Relaxed structures from a DFT study of Co on Zr's site in PbZrO3 (Pbam)

They can include metastable forms and reference structures, such as a clean host or a free molecule. Learned potentials proposed many of the starting structures, and made any amorphous part.

A periodic cell (CoO48Pb16Zr15, charge +4, net moment 1 μB), relaxed in DD-RSH-CAM with forces of up to 0.14 eV/Å left:
80
Lattice="-5.9157 0 8.2202 5.9157 0 8.2202 0 11.8259 0" pbc="T T T"
O -0.084 8.891 1.802
O 0.381 2.756 1.936
Zr 1.479 10.21 2.093
Co 1.447 4.301 2.204
O 0.004 5.647 2.2
O -0.003 11.777 2.454
Pb 1.007 1.459 3.697
O -1.223 1.799 4.051
Pb -1.89 4.505 4.078
O -1.73 7.699 4.081
O 1.449 9.405 4.088
O 1.601 3.442 4.202
Pb -1.262 10.383 4.29
Pb 1.935 7.31 4.461
O 0.435 0.129 5.362
O 0.348 6.287 5.595
O 2.978 5.819 5.732
O -2.815 5.839 5.883
O -2.637 11.656 6.015
Zr -1.485 1.592 6.141
Zr -1.372 7.416 6.132
Zr 1.591 10.356 6.149
O 3.21 11.598 6.087
Zr 4.394 1.48 6.213
O -2.839 2.974 6.221
Zr 1.52 4.272 6.161
Zr -4.255 10.472 6.199
O 2.645 8.549 6.294
O -3.207 8.644 6.276
O -0.338 9.203 6.253
O 0.057 2.942 6.526
O 3.09 3.001 6.522
Pb 4.846 10.375 8.123
O 1.208 10.519 8.126
O -1.294 1.211 8.236
Pb -4.686 1.791 8.206
O -4.149 4.541 8.201
O 1.694 4.677 8.195
O -1.709 7.104 8.196
O 4.14 7.13 8.188
Pb -4.088 7.491 8.218
Pb 1.769 7.504 8.246
O 4.807 1.261 8.253
Pb -1.86 4.361 8.268
Pb -1.164 10.364 8.289
O -4.597 10.506 8.251
Pb 1.105 1.628 8.389
Pb 4.058 4.403 8.38
O -3.013 8.819 9.932
O 3.082 3.037 10.034
O 2.815 8.78 10.015
O -0.052 8.88 10.078
Zr 4.267 1.431 10.241
O 0.152 2.812 10.158
O -2.722 3.24 10.197
O 2.903 0.025 10.3
Zr -1.577 1.454 10.35
Zr 1.335 4.535 10.274
Zr -1.388 7.511 10.264
Zr 4.364 7.504 10.263
Zr 1.497 10.411 10.293
O -0.255 5.783 10.411
O 3.016 5.838 10.433
O -0.141 11.727 10.389
O -3.3 0.313 10.835
O -3.497 5.893 11.013
Pb -1.793 4.439 12.119
O 1.625 4.168 12.295
O -1.808 7.638 12.314
O 1.437 10.077 12.338
O -1.25 1.706 12.375
Pb 1.137 1.786 12.435
Pb 1.792 7.607 12.535
Pb -1.105 10.432 12.601
O 0.092 11.793 14.186
O 0.107 6.017 14.272
Zr 1.431 4.521 14.429
Zr -1.36 7.338 14.422
O 0.203 2.831 14.492
O -0.241 9.027 14.476

A periodic cell (CoO48Pb16Zr15, charge +4, net moment 5 μB), relaxed in DD-RSH-CAM with forces of up to 0.16 eV/Å left:
80
Lattice="-5.9157 0 8.2202 5.9157 0 8.2202 0 11.8259 0" pbc="T T T"
O -0.096 8.908 1.802
O 0.368 2.745 1.923
Co 1.472 4.301 2.097
Zr 1.475 10.213 2.095
O -0.079 5.723 2.192
O -0.009 11.774 2.462
Pb 1.005 1.464 3.7
O -1.226 1.817 4.056
Pb -1.881 4.512 4.064
O -1.739 7.692 4.091
O 1.449 9.403 4.085
O 1.585 3.46 4.167
Pb -1.268 10.384 4.291
Pb 1.943 7.308 4.448
O 0.427 0.133 5.366
O 0.354 6.279 5.6
O 2.978 5.817 5.723
O -2.819 5.83 5.919
O -2.642 11.661 6.013
Zr -1.489 1.591 6.147
Zr -1.369 7.411 6.137
Zr 1.59 10.353 6.147
O 3.208 11.595 6.066
Zr 4.388 1.473 6.206
Zr 1.509 4.277 6.153
Zr -4.475 4.513 6.231
Zr -4.259 10.469 6.197
O -2.846 2.976 6.26
O 2.647 8.549 6.293
O -3.203 8.648 6.283
O -0.335 9.197 6.259
O 0.054 2.943 6.517
O 3.085 3.003 6.481
Pb 4.832 10.367 8.129
O 1.215 10.524 8.126
O -1.27 1.203 8.231
O 4.796 1.248 8.244
Pb -4.699 1.744 8.199
O 1.691 4.668 8.191
O -1.706 7.107 8.204
O 4.131 7.138 8.189
Pb -4.086 7.504 8.222
Pb -1.832 4.356 8.273
O -4.174 4.535 8.28
Pb 1.775 7.516 8.256
Pb -1.155 10.361 8.289
O -4.607 10.518 8.253
Pb 1.119 1.63 8.38
Pb 4.053 4.415 8.368
O -3.01 8.824 9.927
O 2.813 8.783 10.02
O 3.098 3.055 10.059
O -0.054 8.881 10.078
Zr 4.28 1.442 10.236
O 0.177 2.8 10.158
O -2.67 3.223 10.185
O 2.905 0.036 10.312
Zr -1.569 1.446 10.343
Zr 1.337 4.534 10.278
Zr -1.384 7.509 10.269
Zr 4.381 7.49 10.267
Zr 1.51 10.409 10.296
O -0.26 5.771 10.402
O 2.996 5.842 10.437
O -0.13 11.72 10.397
O -3.302 0.322 10.838
O -3.539 5.9 11
Pb -1.787 4.41 12.119
O 1.612 4.176 12.319
O -1.792 7.639 12.317
O 1.443 10.074 12.341
O -1.243 1.724 12.372
Pb 1.134 1.776 12.426
Pb 1.798 7.609 12.535
Pb -1.094 10.413 12.587
O 0.092 11.798 14.178
O 0.102 5.998 14.299
Zr -1.355 7.337 14.422
O 0.207 2.829 14.51
O -0.233 9.025 14.48

A periodic cell (CoO48Pb16Zr15, charge +3, net moment 2 μB), relaxed in DD-RSH-CAM with forces of up to 0.12 eV/Å left:
80
Lattice="-5.9157 0 8.2202 5.9157 0 8.2202 0 11.8259 0" pbc="T T T"
O 0.223 3.08 1.655
O -0.162 8.941 1.781
O -0.146 5.853 2.112
O 0.08 0.056 2.465
O 1.535 4.076 3.921
Pb 1.056 1.483 4.045
Pb -1.854 4.348 3.997
O -1.304 1.831 4.098
O -1.75 7.707 4.113
O 1.403 9.447 4.078
Pb 1.954 7.348 4.428
Pb -1.252 10.308 4.358
O 0.172 0.007 5.601
O 0.375 6.301 5.625
O 2.987 5.877 5.721
O -2.81 5.823 5.975
O -2.733 11.667 6.046
O 3.058 11.692 5.987
Zr -1.385 7.331 6.144
Zr 4.389 1.439 6.178
Zr -1.515 1.515 6.17
O 3.072 3.037 6.222
Zr 1.547 4.365 6.238
Zr -4.444 4.457 6.189
Zr -4.323 10.442 6.197
Zr 1.539 10.354 6.197
O 0.142 2.889 6.317
O 2.615 8.562 6.275
O -3.208 8.657 6.285
O -0.352 9.139 6.309
O -2.833 2.981 6.423
O -1.164 1.245 8.225
Pb -4.755 1.723 8.245
O 1.582 4.601 8.199
O -1.697 7.115 8.221
O 4.129 7.272 8.182
Pb 1.79 7.497 8.245
Pb 4.822 10.181 8.167
O -4.692 10.512 8.231
O 1.223 10.485 8.179
O 4.693 1.333 8.252
Pb 1.139 1.654 8.327
Pb -1.81 4.301 8.274
Pb -4.086 7.385 8.259
Pb -1.226 10.21 8.279
O -4.091 4.731 8.361
Pb 4.415 4.218 8.502
O -3.025 8.811 9.907
O 2.744 8.753 10.057
O -0.149 8.925 10.105
O 0.296 2.779 10.19
O -2.63 3.132 10.158
O 3.211 3.084 10.152
Co -4.452 4.454 10.244
Zr -1.593 1.348 10.287
Zr 4.334 1.346 10.296
Zr 1.384 4.551 10.279
Zr -1.426 7.445 10.298
Zr 4.358 7.507 10.289
Zr -4.382 10.259 10.279
Zr 1.496 10.376 10.298
O 2.911 0.016 10.389
O -0.205 5.786 10.423
O 3.015 5.848 10.416
O 0.012 -0.001 10.532
O -3.008 11.793 10.503
O -3.452 6.125 10.872
Pb -1.786 4.226 12.132
Pb 1.11 1.599 12.167
O -1.257 1.772 12.336
O -1.758 7.721 12.346
O 1.665 4.174 12.356
O 1.383 10.025 12.352
Pb -1.142 10.326 12.539
Pb 1.796 7.587 12.566
O 0.033 11.819 14.147
O 0.13 5.973 14.348
Zr -1.349 7.28 14.426
O -0.254 9.013 14.483
O 0.158 2.905 14.68

A periodic cell (CoO48Pb16Zr15, charge +3, net moment 6 μB), relaxed in DD-RSH-CAM with forces of up to 0.11 eV/Å left:
80
Lattice="-5.9157 0 8.2202 5.9157 0 8.2202 0 11.8259 0" pbc="T T T"
O 0.196 3.014 1.735
O -0.139 8.918 1.758
O -0.025 5.833 2.146
O 0.098 0.023 2.474
Pb 1.052 1.466 4.048
O 1.593 4.042 4.024
O -1.286 1.798 4.091
Pb -1.847 4.417 4.092
O -1.695 7.693 4.105
O 1.408 9.434 4.077
Pb 1.961 7.343 4.434
Pb -1.254 10.315 4.351
O 0.164 11.821 5.622
O 3.008 5.866 5.7
O 0.381 6.287 5.663
O -2.792 5.83 5.879
O -2.753 11.683 6.037
O 3.053 11.689 5.98
Zr 4.366 1.442 6.176
Zr -1.516 1.513 6.162
Zr 1.512 4.362 6.248
Zr -1.373 7.354 6.161
Zr 1.54 10.345 6.199
Zr -4.331 10.443 6.196
O 0.136 2.908 6.334
O -2.807 3.009 6.341
O 3.087 3.052 6.334
O 2.624 8.551 6.28
O -3.207 8.655 6.267
O -0.343 9.139 6.314
O -1.212 1.288 8.225
O 4.737 1.259 8.234
Pb -4.8 1.678 8.219
Pb -1.825 4.292 8.242
O 1.671 4.655 8.219
O -1.709 7.078 8.219
O 4.14 7.222 8.186
Pb 4.812 10.211 8.195
O -4.693 10.538 8.23
O 1.253 10.466 8.181
O -4.081 4.711 8.251
Pb -4.103 7.396 8.273
Pb 1.79 7.524 8.266
Pb -1.202 10.257 8.319
Pb 1.125 1.609 8.412
Pb 4.159 4.29 8.472
O -3.022 8.805 9.887
O 3.117 3.005 10.062
O -2.733 3.187 10.15
O 2.776 8.745 10.067
O -0.146 8.947 10.086
O 0.224 2.822 10.185
Co -4.475 4.327 10.21
Zr -1.613 1.384 10.295
Zr 4.348 1.387 10.29
Zr 1.362 4.543 10.311
Zr -1.417 7.468 10.295
Zr 4.395 7.473 10.293
Zr -4.383 10.267 10.28
Zr 1.527 10.388 10.31
O 0.019 0.033 10.438
O -0.175 5.832 10.433
O 3.082 5.789 10.409
O 2.956 11.819 10.373
O -2.991 11.789 10.478
O -3.434 6.09 10.92
Pb 1.083 1.648 12.248
Pb -1.83 4.329 12.156
O -1.296 1.753 12.334
O 1.672 4.167 12.332
O -1.744 7.74 12.341
O 1.361 10.052 12.346
Pb -1.129 10.326 12.534
Pb 1.815 7.555 12.586
O 0.042 0.004 14.132
O 0.147 6.008 14.289
Zr 1.444 4.454 14.425
Zr -1.345 7.304 14.425
O -0.255 9.03 14.489
O 0.178 2.865 14.589

A periodic cell (CoO48Pb16Zr15, net moment 1 μB), relaxed in DD-RSH-CAM with forces of up to 0.11 eV/Å left:
80
Lattice="-5.9157 0 8.2202 5.9157 0 8.2202 0 11.8259 0" pbc="T T T"
O 0.148 6.078 1.907
O -0.22 9.012 1.914
O 0.265 3.194 2.068
Zr -1.38 7.311 2.089
O 0.076 0.153 2.159
O 1.719 4.442 3.994
O -1.299 1.758 4.07
O -1.661 7.475 4.093
O 1.264 10.122 4.094
Pb -1.803 4.123 4.187
Pb 1.815 7.664 4.19
Pb -1.158 10.148 4.347
Pb 1.115 1.468 4.358
O -0.002 0.018 5.838
O -3.08 8.822 6.003
O -2.988 0.021 6.074
O 2.919 0.054 6.08
O 0.239 2.795 6.127
O -2.766 3.061 6.115
O 3.149 3.068 6.051
Zr 1.436 4.525 6.064
O -0.005 5.895 6.119
O 2.79 8.799 6.07
O -0.229 9.027 6.144
Zr -1.569 1.427 6.19
Zr 4.365 1.458 6.197
O -2.964 5.901 6.194
Zr -1.457 7.263 6.209
Zr -4.367 10.365 6.211
Zr 1.557 10.372 6.197
O 2.929 5.945 6.278
O -1.253 1.502 8.197
O 4.717 1.636 8.245
Pb -4.731 1.838 8.23
Pb 1.129 1.84 8.248
O 1.677 4.215 8.166
O -1.595 7.592 8.226
O 4.252 7.633 8.194
Pb 4.752 9.988 8.239
O -4.685 10.338 8.206
O 1.209 10.267 8.205
O -4.284 4.244 8.283
Pb 4.014 4.334 8.34
Pb -1.179 9.966 8.265
Pb 1.866 7.423 8.401
Pb -1.883 4.287 8.455
Pb -4.289 7.31 8.641
O -2.986 5.84 10.035
O 2.99 5.889 9.973
O 0.189 2.864 10.138
O -2.701 3.061 10.242
O 3.204 3.093 10.221
O 0.01 5.909 10.201
O -0.238 8.979 10.214
Zr -1.518 1.338 10.275
Zr 4.316 1.319 10.283
Zr 1.409 4.46 10.309
Co -4.367 4.572 10.273
Zr -1.406 7.338 10.298
O -3.255 8.651 10.267
O 2.7 8.685 10.251
Zr -4.422 10.443 10.278
Zr 1.491 10.384 10.272
O -2.914 11.75 10.304
O 2.965 11.766 10.268
O 0.029 0.004 10.433
Pb -1.894 4.114 12.234
O -1.283 1.713 12.323
O 1.694 4.344 12.321
O -1.708 7.437 12.316
O 1.271 10.089 12.314
Pb 1.848 7.702 12.412
Pb 1.091 1.527 12.514
Pb -1.107 10.249 12.507
O -0.012 11.821 14.074
O 0.282 2.758 14.406
Zr 1.43 4.529 14.398
O -0.008 5.896 14.41
Zr -1.429 7.284 14.371
O -0.215 9.014 14.369

A periodic cell (CoO48Pb16Zr15, net moment 5 μB), relaxed in DD-RSH-CAM:
80
Lattice="-5.9157 0 8.2202 5.9157 0 8.2202 0 11.8259 0" pbc="T T T"
O 0.158 5.995 1.925
O -0.193 8.974 1.927
O 0.191 3.027 2.029
Zr -1.348 7.278 2.089
O 0.049 0.106 2.182
O 1.703 4.465 3.984
O -1.333 1.729 4.088
O -1.658 7.456 4.087
O 1.269 10.108 4.091
Pb -1.801 4.092 4.191
Pb 1.82 7.686 4.169
Pb -1.149 10.162 4.324
Pb 1.091 1.467 4.353
O -0.005 0.016 5.838
O 3.143 3.071 6.03
O -3.083 8.821 5.999
O -3.004 0.023 6.08
O 2.908 0.044 6.057
O 0.231 2.803 6.117
O -2.776 3.058 6.116
Zr 1.431 4.528 6.084
O 0.006 5.909 6.137
O 2.785 8.783 6.078
O -0.232 9.033 6.135
Zr -1.584 1.422 6.194
Zr 4.349 1.444 6.184
O -2.954 5.909 6.236
Zr -1.448 7.277 6.198
Zr -4.376 10.362 6.211
Zr 1.548 10.364 6.197
O 2.954 5.917 6.301
O -1.256 1.512 8.205
O 4.676 1.59 8.218
Pb -4.762 1.864 8.211
O 1.677 4.201 8.167
O -1.594 7.621 8.212
O 4.27 7.621 8.204
O -4.688 10.344 8.209
O 1.217 10.285 8.203
Pb 1.117 1.831 8.258
O -4.269 4.251 8.29
Pb 4.019 4.341 8.299
Pb -1.18 9.973 8.268
Pb 4.761 9.974 8.27
Pb 1.876 7.441 8.409
Pb -1.891 4.322 8.462
Pb -4.226 7.303 8.623
O -2.93 5.893 9.99
O 2.998 5.893 9.96
O 0.181 2.878 10.147
O 3.21 3.102 10.231
O 0.051 5.931 10.197
O -0.225 8.998 10.204
Zr 4.328 1.328 10.278
Zr -1.53 1.362 10.273
O -2.754 3.094 10.26
Co -4.394 4.539 10.322
Zr 1.426 4.463 10.312
Zr -1.386 7.334 10.299
O -3.226 8.68 10.265
O 2.716 8.695 10.256
Zr -4.409 10.44 10.272
Zr 1.492 10.398 10.269
O -2.926 11.777 10.311
O 2.942 11.792 10.275
O 0.009 0.018 10.447
O -1.285 1.739 12.314
Pb -1.871 4.118 12.263
O 1.706 4.356 12.326
O -1.7 7.439 12.318
O 1.271 10.093 12.314
Pb 1.853 7.711 12.388
Pb 1.089 1.526 12.508
Pb -1.104 10.252 12.492
O -0.02 0.004 14.06
O 0.264 2.778 14.413
Zr 1.443 4.536 14.409
O -0.002 5.897 14.413
Zr -1.422 7.289 14.373
O -0.222 9.018 14.379

A periodic cell (CoO48Pb16Zr15, charge -1, net moment 4 μB), relaxed in DD-RSH-CAM:
80
Lattice="-5.9157 0 8.2202 5.9157 0 8.2202 0 11.8259 0" pbc="T T T"
O 0.095 5.979 1.917
O -0.149 8.938 1.876
O 0.31 2.968 2.038
Co 1.416 4.492 2.079
Zr -1.399 7.307 2.093
O 0.049 0.069 2.152
Pb 1.12 1.807 4.03
O -1.257 1.743 4.066
O 1.661 4.328 4.075
O -1.656 7.456 4.089
O 1.289 10.081 4.112
Pb -1.855 4.153 4.164
Pb 1.784 7.687 4.246
Pb -1.138 10.234 4.418
O -0.049 11.757 5.921
O -2.955 0.004 6.003
O -2.792 3.03 6.029
O -3.089 8.816 5.994
O 3.152 3.068 6.069
Zr 1.431 4.529 6.133
O -2.969 5.896 6.13
O 2.723 8.751 6.146
O 3.018 11.815 6.133
Zr -1.523 1.441 6.176
Zr 4.384 1.481 6.197
O 0.216 2.813 6.167
O 0.014 5.931 6.169
Zr -1.468 7.267 6.204
O -0.232 8.991 6.172
Zr -4.347 10.387 6.208
Zr 1.566 10.461 6.184
O 2.921 5.962 6.275
O -1.265 1.495 8.196
O 4.695 1.605 8.231
Pb 1.138 1.851 8.215
O 1.684 4.199 8.196
O -4.28 4.254 8.203
Pb 1.891 7.543 8.225
O -1.658 7.558 8.223
O 4.252 7.613 8.189
O 1.248 10.25 8.205
O -4.647 10.347 8.203
Pb -1.144 9.973 8.265
Pb 4.793 9.991 8.265
Pb -4.724 1.898 8.396
Pb -1.933 4.341 8.51
Pb 4.092 4.351 8.454
Pb -4.287 7.297 8.667
O 2.996 5.867 10.019
O 0.184 2.848 10.124
O -3.038 5.832 10.051
O -2.745 3.062 10.25
O 3.204 3.091 10.241
O -0.073 5.862 10.216
O 2.749 8.714 10.25
O -0.211 8.944 10.181
Zr -1.487 1.351 10.271
Zr 4.352 1.354 10.268
Zr 1.382 4.488 10.288
Zr -1.432 7.349 10.306
O -3.23 8.663 10.259
Zr -4.4 10.432 10.286
Zr 1.533 10.393 10.269
O -2.939 11.793 10.318
O 2.959 11.804 10.272
O -0.008 11.774 10.431
O -1.29 1.73 12.308
Pb -1.902 4.113 12.291
O 1.677 4.333 12.289
O -1.737 7.46 12.325
O 1.278 10.076 12.304
Pb 1.864 7.711 12.395
Pb -1.072 10.311 12.488
Pb 1.144 1.569 12.558
O 0.012 11.824 14.032
O 0.246 2.784 14.357
Zr 1.427 4.514 14.385
O -0.008 5.902 14.371
Zr -1.409 7.294 14.36
O -0.222 9.027 14.383

A periodic cell (CoO48Pb16Zr15, charge -2, net moment 3 μB), relaxed in DD-RSH-CAM with forces of up to 0.12 eV/Å left:
80
Lattice="-5.9157 0 8.2202 5.9157 0 8.2202 0 11.8259 0" pbc="T T T"
O -0.205 9.024 1.877
O 0.206 2.731 1.956
Co 1.35 4.457 2.08
O 0.14 6.125 2.052
Zr -1.426 7.336 2.08
O -0.027 11.78 2.343
Pb 1.105 1.754 3.879
Pb 1.845 7.352 3.91
O -1.315 1.723 4.102
O 1.665 4.157 4.134
O -1.631 7.619 4.11
O 1.278 10.071 4.113
Pb -1.062 10.37 4.066
Pb -1.884 4.462 4.226
O -2.945 5.885 5.832
O -2.996 0.04 6.042
O 2.919 5.965 6.029
O -0.088 11.728 5.963
Zr -1.521 1.438 6.146
Zr 1.415 4.497 6.149
O -0.054 5.865 6.064
O -3.128 8.762 6.133
Zr 1.564 10.411 6.132
O 2.991 11.817 6.067
Zr 4.354 1.467 6.173
Zr -1.414 7.356 6.209
Zr -4.339 10.38 6.202
O 0.196 2.824 6.339
O -2.742 3.096 6.305
O 3.134 3.054 6.418
O 2.804 8.812 6.38
O -0.15 8.94 6.394
Pb 1.871 7.574 8.14
Pb -1.072 10.207 8.134
O -1.223 1.326 8.224
O 4.753 1.297 8.212
Pb 1.138 1.712 8.207
O -4.18 4.59 8.183
O 1.731 4.573 8.229
O -1.738 7.251 8.225
O 4.213 7.32 8.207
Pb 4.768 10.125 8.245
O -4.712 10.538 8.21
O 1.206 10.533 8.215
Pb -4.778 1.719 8.308
Pb -1.904 4.236 8.281
Pb 4.034 4.308 8.268
Pb -4.237 7.099 8.613
O 3.11 3.012 10.015
O 0.188 2.85 10.089
O 2.759 8.752 10.092
O -0.191 9.012 10.055
O -2.709 3.059 10.174
O -3.212 8.695 10.224
Zr -1.51 1.367 10.277
Zr 4.345 1.43 10.267
Zr 1.411 4.478 10.293
Zr -1.351 7.374 10.254
Zr -4.373 10.374 10.269
Zr 1.538 10.378 10.276
O -2.992 0.016 10.354
O -0.009 5.893 10.365
O -2.991 5.992 10.446
O 2.976 11.785 10.377
O 3.061 5.807 10.464
O 0.02 0.015 10.582
Pb -1.964 4.285 12.028
O -1.326 1.799 12.334
O 1.687 4.136 12.321
O -1.641 7.629 12.318
O 1.294 10.042 12.324
Pb 1.088 1.502 12.434
Pb 1.891 7.583 12.496
Pb -1.071 10.274 12.492
O 0.003 11.824 14.009
O 0.036 5.949 14.311
Zr 1.386 4.475 14.381
Zr -1.43 7.318 14.351
O 0.219 2.801 14.515
O -0.225 9.043 14.463

A periodic cell (CoO48Pb16Zr15, charge -3, net moment 2 μB), relaxed in DD-RSH-CAM:
80
Lattice="-5.9157 0 8.2202 5.9157 0 8.2202 0 11.8259 0" pbc="T T T"
O 0.106 6.197 1.864
O -0.218 9.046 1.912
O 0.199 2.67 1.973
Zr -1.463 7.388 2.073
Co 1.079 4.479 2.219
O -0.007 11.801 2.44
Pb -1.597 4.278 3.811
Pb 1.067 1.597 3.906
O -1.274 1.779 4.132
O -1.64 7.454 4.12
Pb 1.805 7.682 4.099
O 1.308 10.015 4.123
O 1.72 4.332 4.157
Pb -1.114 10.333 4.274
O -0.002 11.785 5.859
O -3.081 8.824 6.034
Zr 1.365 4.478 6.125
O -2.874 11.776 6.054
O 2.999 11.799 6.059
Zr 4.435 1.417 6.18
Zr -1.563 1.504 6.171
O 3.179 3.099 6.211
O 0.06 5.99 6.19
Zr -1.478 7.306 6.197
O 2.697 8.686 6.165
O -0.214 9.016 6.219
Zr -4.328 10.433 6.203
Zr 1.544 10.461 6.163
O -2.954 2.928 6.311
O 0.157 2.85 6.28
O -3.021 5.959 6.306
O 2.956 5.905 6.47
Pb 4.149 4.364 7.909
Pb 1.831 7.468 7.972
O -1.191 1.354 8.219
O 4.57 1.368 8.23
Pb 1.173 1.853 8.193
O 1.66 4.211 8.232
O -1.514 7.649 8.227
O 4.18 7.639 8.214
Pb -1.149 9.983 8.163
Pb 4.798 10.052 8.195
O 1.26 10.319 8.216
O -4.681 10.433 8.223
Pb -4.674 1.975 8.26
O -4.308 4.323 8.259
Pb -2.034 4.396 8.53
Pb -4.311 7.081 8.591
O -2.895 5.954 10.018
Zr -1.51 1.336 10.234
Zr 4.361 1.41 10.24
O 0.27 2.74 10.169
O -2.661 3.009 10.249
O 0.003 5.917 10.21
Zr 1.45 4.527 10.288
O 3.023 5.843 10.287
Zr -1.383 7.367 10.289
O -3.215 8.7 10.323
O -0.225 9.055 10.257
Zr -4.406 10.378 10.265
Zr 1.545 10.38 10.266
O 3.123 3.027 10.391
O 2.732 8.741 10.369
O -2.957 11.785 10.396
O 2.939 11.805 10.387
O 0.015 11.797 10.633
Pb 1.151 1.719 12.173
Pb -1.92 4.129 12.185
O -1.277 1.771 12.325
O 1.257 4.209 12.322
O -1.701 7.416 12.354
Pb 1.873 7.739 12.395
O 1.285 10.06 12.352
Pb -1.035 10.371 12.352
O -0.012 11.782 14.106
Zr 1.488 4.468 14.329
Zr -1.368 7.333 14.367
O -0.188 8.972 14.473
O 0.107 2.868 14.627
O -0.063 5.855 14.55

A periodic cell (CoO48Pb16Zr15, charge -4, net moment 1 μB), relaxed in DD-RSH-CAM with forces of up to 0.14 eV/Å left:
80
Lattice="-5.9157 0 8.2202 5.9157 0 8.2202 0 11.8259 0" pbc="T T T"
Co 0.59 4.48 1.852
O 0.241 2.562 1.96
O 0.218 6.344 2.1
O -0.238 9.015 2.165
O -0.055 11.698 2.219
Pb 1.671 7.204 3.61
Pb -1.649 4.368 3.843
Pb -1.072 10.375 3.83
Pb 1.207 1.883 3.933
O 1.576 4.196 4.141
O -1.732 7.476 4.145
O 1.31 10.218 4.119
O -1.208 1.606 4.151
Zr 4.36 1.507 6.144
O -0.061 5.872 6.123
O 2.853 5.975 6.055
Zr 1.593 10.41 6.082
Zr -1.538 1.528 6.164
O 2.91 2.86 6.159
Zr 1.42 4.516 6.177
Zr -1.411 7.319 6.166
O -3.13 8.752 6.248
Zr -4.321 10.444 6.16
O -2.826 11.731 6.198
O 3.073 11.717 6.181
O 0.117 2.822 6.264
O -3.021 2.876 6.294
O -3.131 6.006 6.298
O -0.12 8.895 6.322
O -0.007 11.715 6.286
O 2.88 8.803 6.367
Pb -1.104 10.385 7.835
Pb 4.786 10.433 7.883
Pb 4.512 4.556 7.962
Pb -4.147 7.564 7.986
Pb 1.793 7.668 8.004
Pb 1.223 1.858 8.057
O -1.254 1.411 8.247
O 4.49 1.355 8.248
Pb -4.66 1.876 8.167
O 1.527 4.245 8.247
O 4.142 7.256 8.241
O -1.711 7.403 8.234
O -4.585 10.231 8.23
O 1.351 10.217 8.232
O -4.274 4.235 8.281
Pb -2.1 4.413 8.635
Zr 4.383 1.417 10.245
O 0.268 2.736 10.238
O 0.083 5.988 10.244
Zr -1.352 7.408 10.233
Zr 4.455 7.403 10.239
Zr 1.559 10.392 10.232
Zr -1.459 1.326 10.266
O -2.631 2.961 10.333
Zr 1.437 4.515 10.261
O -3.194 8.664 10.308
O 2.709 8.666 10.31
O -0.169 9.045 10.318
Zr -4.358 10.374 10.253
O -2.885 11.724 10.356
O 3.056 2.96 10.508
O 3.038 5.778 10.511
O -2.766 5.882 10.494
O 3.034 11.719 10.462
O 0.08 11.769 10.51
Pb 1.225 1.778 12.08
Pb -2.056 4.319 12.082
Pb -1.059 10.162 12.178
O -1.469 7.61 12.331
Pb 1.846 7.617 12.277
O -1.186 1.585 12.36
O 1.252 4.191 12.352
O 1.324 10.072 12.37
Zr 1.485 4.469 14.334
Zr -1.463 7.358 14.313
O -0.141 8.914 14.546
O -0.02 11.727 14.478
O -0.093 5.833 14.604
O 0.007 2.933 14.723

A periodic cell (CoO48Pb16Zr15, charge -5), relaxed in DD-RSH-CAM:
80
Lattice="-5.9157 0 8.2202 5.9157 0 8.2202 0 11.8259 0" pbc="T T T"
Co 0.299 4.689 1.672
O 0.515 6.562 1.654
O 0.087 2.749 1.936
Zr -1.364 7.325 1.997
O -0.242 9.029 2.148
O -0.049 11.685 2.073
Pb 1.668 7.085 3.55
Pb 1.384 2.067 3.69
Pb -1.503 4.6 3.659
Pb -1.122 10.437 3.757
O -1.313 1.4 4.117
O -1.595 7.269 4.105
O 1.285 10.252 4.107
O 1.565 4.25 4.193
O 2.949 5.827 6.008
Zr -1.543 1.583 6.118
O 2.915 2.838 6.135
Zr 1.585 10.382 6.083
O 3.075 11.683 6.128
Zr 4.338 1.496 6.167
Zr 1.384 4.505 6.219
O 0.002 5.922 6.199
Zr -1.424 7.317 6.178
O -2.968 8.835 6.155
Zr -4.253 10.399 6.184
O 0.105 2.812 6.272
O -3.065 2.861 6.343
O -3.105 5.982 6.252
O 2.835 8.731 6.324
O -2.815 11.751 6.301
O -0.098 8.886 6.372
O 0.009 11.719 6.366
Pb -1.147 10.415 7.8
Pb 1.131 1.792 8.075
Pb 4.412 4.63 8.087
Pb -4.191 7.553 8.079
Pb 1.719 7.755 8.088
O 4.537 1.229 8.235
Pb -4.672 1.928 8.174
O 4.107 7.145 8.241
O 1.442 10.149 8.235
O -4.581 10.197 8.238
Pb 4.847 10.622 8.164
O -1.261 1.455 8.251
O 1.489 4.232 8.27
O -4.385 4.276 8.3
O -1.72 7.332 8.255
Pb -2.2 4.422 8.788
Zr -1.441 1.292 10.268
Zr 4.332 1.486 10.285
O 0.209 2.728 10.296
Zr 1.38 4.473 10.282
O -0.001 5.911 10.302
Zr -1.336 7.443 10.265
O -3.191 8.627 10.282
O 0.025 8.88 10.337
Zr -4.317 10.352 10.287
Zr 1.545 10.385 10.259
O -2.903 11.732 10.329
O 0.089 11.751 10.345
O -2.728 2.87 10.445
O 3.054 3.021 10.385
O 2.838 8.686 10.357
O 3.075 11.689 10.37
O -2.736 5.836 10.552
O 2.829 5.909 10.555
Pb 1.869 7.526 12.098
Pb 1.164 1.823 12.241
Pb -2.027 4.432 12.23
O -1.534 7.522 12.342
O -1.155 1.45 12.377
O 1.245 4.164 12.389
O 1.35 10.208 12.377
Pb -0.979 10.261 12.59
Zr -1.479 7.361 14.328
Zr 1.477 4.507 14.366
O -0.122 8.895 14.393
O -0.031 11.649 14.42
O 0.052 2.829 14.648
O -0.106 5.816 14.633
